At the LDA (VWN) level, TaZr3C2N2 (space group P-6m2) shows a density of states within about 0.2 eV of the Fermi level of 0.370 states/eV per atom. At the HSE06 hybrid DFT level, HfFe5 (space group F-43m) (at 7.5 GPa) shows a theoretical band gap of 0.00 eV. According to DFT-LDA, SnGe2C (space group R3m) (-2% biaxial strain in the (0001) plane) has a density of states within about 0.2 eV of the Fermi level of 0.093 states/eV per atom. At the r2SCAN meta-GGA level, HfInTi2 (space group Cmmm) shows a volume of 19.4 Å³ per atom. At the HSE06 hybrid DFT level, Bi2PbZn (space group I-42d) (in the ZnSnBi2 lattice) shows a theoretical band gap of 0.00 eV. According to HSE06 hybrid DFT, AlCu2Zr (space group P63/mmc) (remark: doubtful: it includes the strain energy of another functional's geometry) has a formation energy of -0.37 eV per atom. At the DFT (PBEsol) level, Ag2GaLaS4 (space group I-4) (remark: without LO-TO splitting) shows a highest zone-center phonon of 333 cm⁻¹. According to DFT-LDA, SiSeS (space group P2/m) (remark: without LO-TO splitting) has a highest zone-center phonon of 532 cm⁻¹. According to HISS, Cd3HgS3Te (space group P3m1) has a theoretical band gap of 0.63 eV. At the PET-OMAD-S (machine-learned potential) level, BeCdSeTe (space group I212121) shows a shear modulus (Hill average) of 24.87 GPa, a Young's modulus (Hill average) of 64.67 GPa, a Poisson's ratio (Hill average) of 0.300, a longitudinal speed of sound in a polycrystal of 3.957 km/s, a transverse speed of sound in a polycrystal of 2.115 km/s and an elastic Debye temperature of 242.2 K. At the G0W0+BSE level, bromellite (beryllium monoxide) shows a binding energy of the lowest direct exciton of 0.695 eV, an energy of the lowest bright exciton of 10.53 eV and a refractive index at 589 nm with excitons of 1.734. Experimentally, BeO (P63mc) has an exciton binding energy of 175 meV (wurtzite) and a refractive index of 1.728 (bromellite, single crystal, birefringent). At the DD-r²SCANH level, tungsten dinitride (space group Fd-3m) (biaxially strained by +1.2% in the (001) plane) shows a theoretical band gap of 1.25 eV. At the r2SCAN meta-GGA level, CGe2Si5 (space group Amm2) shows a lattice constant a of 3.683 Å, a lattice constant b of 7.484 Å, a lattice constant c of 10.55 Å, a density of 3.401 g/cm³, a mean distance to the nearest neighbour of 2.187 Å and a mean distance from Si to its 2 nearest neighbours of 2.259 Å. According to PET-MAD-S 1.6 (machine-learned potential), AlBaZn2 (space group R-3m) has a formation energy of -0.27 eV per atom. According to PET-OMAD-S (machine-learned potential), Al5Ir (space group Pmmm) has a volume of 14.9 Å³ per atom. According to MACE-MPA-0 (machine-learned potential), ordered Sn0.25Si0.75Pb (space group Amm2) has an elastic Debye temperature of 114.2 K. According to r2SCAN meta-GGA, Ca3MgC8 (space group Immm) has a volume of 16.1 Å³ per atom. At the r²SCAN+D3(BJ) level, monobromosilane (space group Cmc21) shows a lowest optical phonon at the zone centre (negative if imaginary) of 41.05 cm⁻¹. According to PET-OMat-S (machine-learned potential), AuInLiSc (space group F-43m) has a longitudinal speed of sound in a polycrystal of 4.157 km/s, a transverse speed of sound in a polycrystal of 2.362 km/s and an elastic Debye temperature of 296.4 K. At the DSH level, Ga2O3 (space group Pbcn) (+1% biaxial strain in the (010) plane) shows a theoretical band gap of 5.33 eV. When unstrained Ga2O3 (monoclinic, C2/m) is measured, the band gap is 4.9 eV. At the rMGGAC level, PdRb2S2 (space group Immm) (+1% uniaxial deformation along [100]) shows a theoretical smallest direct gap of 1.999 eV. According to SOGGA, ordered ZnS0.75Se0.25 (space group Pmm2) has a lowest optical phonon at the zone centre (negative if imaginary) of 61.95 cm⁻¹, a mean electronic relative permittivity of 6.423 and a long-wavelength refractive index (mean over directions) of 2.534. According to r2SCAN meta-GGA, FeHfIrZn (space group F-43m) (in the TiFeIrZn lattice) has a mean distance to the nearest neighbour of 2.613 Å and a mean distance from the Hf site to its 8 nearest neighbours of 2.613 Å. At the PBEsol+DMFT level, Ga2Ru (space group Fddd) shows a largest lasting moment of a d shell in the paramagnet of 0.043 μB and a largest instantaneous moment of a d shell of 1.461 μB. According to SevenNet-0 (machine-learned potential), CdHgO4Zn2 (space group R3m) has a formation energy of -0.99 eV per atom. According to SCAN+rVV10, bismuth selenide iodide (space group P63mc) has a formation energy of -0.49 eV per atom. Experimentally, BiSeI (Pnma) has a formation enthalpy of -102.4 kJ/mol (powder, 298 K, EMF with an ionic-liquid electrolyte). At the DD-r²SCANH level, CsIr3Rb2S6 (space group Cm) shows a theoretical band gap of 2.44 eV. At the HSE06 hybrid DFT level, Rh5Ta3 (space group Amm2) (in the Mo3Rh5 lattice) (remark: doubtful: the average over energy may be far from the value at the Fermi level itself, and can even change the other way) shows a density of states within about 0.2 eV of the Fermi level of 0.509 states/eV per atom. At the HSE06 hybrid DFT level, Au2Se3Si (space group Cc) shows a theoretical band gap of 1.89 eV. According to PET-OMat-S (machine-learned potential), ordered ZnS0.8Se0.2 (space group Imm2) has a formation energy of -0.79 eV per atom. At the r²SCAN+D3(BJ)-ATM level, LuCuOTe (space group P4/nmm) shows a volume of 17.7 Å³ per atom. According to r²SCAN+D4, AsF5KORb (space group Imm2) has a highest zone-centre vibration of the computed cell of 874.1 cm⁻¹ and an energy of mixing from Rb2AsOF5 and K2AsOF5 in the I4mm structure of 4.529 meV/atom.